Calculated properties

DFT (r2SCAN) run on SrGa₄O₇ (strontium gallium oxide) (space group C2/c, #15) finished: volume = 14.2 Å³/atom [experiment: volume 14.11 Å³/atom (diffraction)]
DFT (r2SCAN) run on V3PN (space group Cmcm), (100) surface, ending in V3PN over V3PN finished: out-of-plane displacement of outer vanadium atoms (positive away from the slab centre) = -0.21 Å, out-of-plane displacement of outer phosphorus atoms (positive away from the slab centre) = 0.22 Å, out-of-plane displacement of outer nitrogen atoms (positive away from the slab centre) = -0.09 Å
hybrid DFT (HSE06) run on rutile titanium dioxide, Ga_Ti-Mg_Ti associate (remark: sensitive to the host's soft mode; Ga_Ti–Mg_Ti(0) may not be converged) finished: metastable donor level (+1/0) above Ev = 0.11 eV, metastable donor level (+1/0) below Ec = 3.27 eV, metastable acceptor level (0/-1) above Ev = 0.44 eV, metastable acceptor level (0/-1) below Ec = 2.94 eV
DFT (r2SCAN) run on Ga₀.₆₃₃Ir₀.₃₆₇N (space group P6₃mc, #186), randomly substituted solid solution (remark: Its Ir was calculated without spin, though such an ion may have a moment. In our three tests the state with spin was the lower, so these values may be a wrong state's) finished: volume = 11.6 Å³/atom